At the DFT-PBE level, B2 RuTi(110) in No. 221 (thickness t = 12.9 Å) (remark: doubtful: it includes the strain energy of another functional's geometry) shows a surface energy γ of 2.55 J m⁻².
In the lab, La2ZnTiO6 (P21/c) shows a band gap of 3.9 eV (powder, diffuse reflectance). According to DFT-HSE06, La₂ZnTiO₆ in No. 148 has a computed widest DOS gap near the Fermi level E_F of 4.828 eV and a computed electronic gap between occupied and empty levels of 4.828 eV.
In experiments on undoped Ga0.5In0.5P (CuPt-ordered, R3m), the band gap is 1.85 eV (298 K, ordered alloy, smallest gap observed). At the PBE+D4 level, Mg substituting for In in CuPt-ordered InGaP2 in R3m (14.3% Mg) shows a computed widest DOS gap near the Fermi level E_F of 0.773 eV and a computed electronic gap between occupied and empty levels of 0.000 eV.
According to DFT (LDA), MnP-type CrP(001) in No. 62 (thickness t = 11.8 Å) (remark: doubtful) has a D(E) averaged from about 0.2 eV below to about 0.2 eV above E_F of 1.006 states/eV per atom.
At the DFT (LDA) level, the (100) surface of LaRhGe3 in I4mm (6.6 Å film) (remark: doubtful: it includes the strain energy of another functional's geometry) shows a surface energy γ of 1.25 J m⁻².
According to DFT-PBE, MnCrFe₈B₄Si₂ in No. 87 has a net spin moment of 0.88 Bohr magnetons per atom.
According to revTPSS, Na₃AlP₂ in No. 72 has a computed E_g^dir of 1.768 eV.
At the optB88-vdW level, the (11-20) surface of Ga3PAsSb in P3m1 (8.1 Å film) (remark: doubtful: it includes the strain energy of another functional's geometry) shows a surface energy γ of 0.61 J m⁻².